Calculated properties

PBE+D3(BJ) run on NbMoS2Se2 (P-6m2), Fe substituting for Mo, 1 in 4 finished: substitution energy = 1.91 eV
RPBE+D3 run on MgO (Fm-3m), (110) surface, 4.5 Å film finished: electron affinity = 2.93 eV [observed: MgO (rocksalt, Fm-3m): electron affinity 0.85 eV (300 K)]
PET-OMat-S (machine-learned potential) run on SrNiO2(001) slab (Cmcm), film thickness 5.6 Å finished: surface energy = 0.94 J/m²
rev-vdW-DF2 run on HfSTe (P3m1) finished: energy of formation = -1.38 eV per atom
PBE run on A15 triniobium germanide, neutral Nb vacancy, Nb-rich case, periodic cell with 32 atoms (remark: doubtful: it includes the strain energy of another functional's geometry) finished: defect formation energy = 1.49 eV
PW91 run on aluminium antimonide (F-43m) finished: volume = 30.0 Å³ per atom [observed: volume 28.86 Å³/atom (diffraction)]
PBE run on LiCu2P2 (I4/mmm) finished: density of states within about 0.4 eV of the Fermi level = 0.203 states/eV per atom
PBE run on ordered Cd0.5Hg0.5Se(11-20) slab (P3m1), film thickness 4.4 Å finished: electron affinity = 3.99 eV
PBE run on strontium monotelluride, (001) surface slab, thickness ~13 Å, Ca replacing the outermost Sr atoms finished: electron affinity = 3.02 eV
PBEsol run on β-iron monoboride(001) slab, film thickness 8.0 Å (remark: doubtful: it includes the strain energy of another functional's geometry) finished: surface energy = 3.55 J/m²
PBE run on Ba4AlFeNb2O12 (Amm2) finished: net moment = 0.25 μB per atom
r2SCAN run on Hf3S2Se2Te2, neutral Te vacancy in a sheet, 27-atom cell finished: density of states within about 0.4 eV of the Fermi level = 0.299 states/eV per atom
PBEsol run on Zr3Ge3N8 (R3), neutral N vacancy (next to 1 Ge), supercell size: 28 atoms finished: largest shift of a host atom = 0.214 Å
LDA run on LaYO3 (P-3m1), (11-20) surface, 7.5 Å film finished: ionization potential = 4.40 eV
PBEsol run on AlGa3Sb3Bi (Pmm2) finished: mean distance from Al to its 4 nearest neighbours = 2.700 Å
MACE-MPA-0+D3(BJ) (machine-learned potential) run on ordered AlS0.5Se0.5 (P-6m2) finished: elastic constant C44 = 15.44 GPa, highest zone-centre vibration of the computed cell = 428.5 cm⁻¹
HSE06@PBE run on Sn8TeS3Se4, sheet finished: electron affinity = 3.14 eV
LDA run on ordered Ga0.8Al0.2As (Cm), neutral As vacancy (site 5 of 5), supercell size: 30 atoms finished: mean outward shift of the defect site's first shell of neighbours = -0.295 Å, largest shift of a host atom = 0.536 Å
LDA run on ordered Li3Sb0.5As0.5 (R-3m), neutral Sb vacancy, 32-atom simulation cell, with respect to the elemental phases finished: defect formation energy = 3.73 eV
PBEsol run on ordered Ge0.125Si0.875 (R3), neutral Ge vacancy, supercell size: 32 atoms finished: density of states within about 0.4 eV of the Fermi level = 0.186 states/eV per atom
r2SCAN run on W6Cr7(10-11) slab (R-3m), film thickness 4.1 Å (remark: doubtful: it includes the strain energy of another functional's geometry) finished: surface energy = 3.68 J/m²
MACE-MPA-0 (machine-learned potential) run on Li2H2SeO5 (P2_1) finished: volume = 12.0 Å³ per atom [observed: volume 11.30 Å³/atom (293 K, diffraction)]
r2SCAN run on Cd3Zn3Se2Te4 (P3m1), neutral native Te interstitial, 36-atom simulation cell, with respect to the elemental phases (remark: doubtful: it includes the strain energy of another functional's geometry) finished: defect formation energy = 1.85 eV
SevenNet-0+D3(BJ) (machine-learned potential) run on ZrSnS4 (P2/m) finished: bulk modulus = 34 GPa